{"formula": "V4SiS8", "sg": "F-43m", "xc": "PET-OMat-S (machine-learned potential)", "min. optical phonon freq. at Γ (imag. as negative) [cm-1]": 94.41}
{"formula": "RbNbSe3", "sg": "Cmc21", "xc": "r2SCAN", "average volume per atom [Å^3/atom]": 30}
{"formula": "Ti2Sn", "sg": "No. 139", "xc": "LDA", "average volume per atom [Å^3/atom]": 17, "expt.": "Ti2Sn (P63/mmc): volume 17.81 Å³/atom (diffraction)"}
{"formula": "Sc3Co2Ga", "sg": "No. 123", "xc": "PET-OMat-S (machine-learned potential)", "E_form [eV/atom]": -0.5}
{"formula": "Ni3Cu2Ga", "sg": "No. 10", "xc": "r2SCAN", "average volume per atom [Å^3/atom]": 11}
{"formula": "VTiSiC3", "sg": "No. 156", "case": "pressure: 1.5 GPa", "xc": "PBEsol", "remark": "without LO-TO splitting", "top zone-centre optical mode [cm-1]": 789}
{"formula": "BaCaCuGe", "sg": "No. 160", "xc": "SOGGA11", "DOS within ~0.2 eV of E_F [states/eV per atom]": 0.819, "mean magnitude of the group velocity on the Fermi surface [10⁵ m/s]": 2.600}
{"formula": "WMo2Si6", "sg": "No. 21", "xc": "PET-OMAD-S (machine-learned potential)", "average volume per atom [Å^3/atom]": 13}
{"formula": "Si7C", "sg": "No. 115", "case": "pressure: 5 GPa", "xc": "r²SCAN+D3(BJ)", "DOS within ~0.2 eV of E_F [states/eV per atom]": 0.031}
{"formula": "Cu2InAlS2Se2", "sg": "No. 5", "xc": "M06-2X", "computed minimum direct band gap [eV]": 4.679}
{"formula": "InAl3P2Sb2", "sg": "No. 160", "case": "+1.5% (0001) biaxial strain", "xc": "PBEsol", "average volume per atom [Å^3/atom]": 26}
{"formula": "zincblende MgSe", "sg": "No. 216", "case": "-1.5% (110) biaxial strain", "xc": "WC", "energy relative to the unstrained structure [meV atom⁻¹]": 2.653, "mean in-plane stress (negative in compression) [GPa]": -1.062}
{"formula": "Rh6Al2B", "sg": "Fm-3m", "xc": "WC", "DOS within ~0.2 eV of E_F [states/eV per atom]": 0.735}
{"formula": "Na2HgSiS4", "sg": "No. 121", "case": "-4.5% uniaxial deformation along [110], cell otherwise fixed", "xc": "HISS", "computed minimum direct band gap [eV]": 3.429, "energy relative to the unstrained structure [meV atom⁻¹]": 13.44, "uniaxial stress (tension positive) [GPa]": -4.076}
{"formula": "HfTiZn4", "sg": "Pmmm", "xc": "r2SCAN", "DOS within ~0.2 eV of E_F [states/eV per atom]": 0.728, "direction-averaged ω_p [eV]": 4.188, "bulk resistivity × MFP, directional mean [10⁻¹⁶ Ω m²]": 11.23}
{"formula": "zincblende ZnO", "case": "+4.5% uniaxial deformation along [001], cell otherwise fixed", "xc": "Tersoff (force field)", "energy relative to the unstrained structure [meV atom⁻¹]": 14.95, "uniaxial stress (tension positive) [GPa]": 8.924}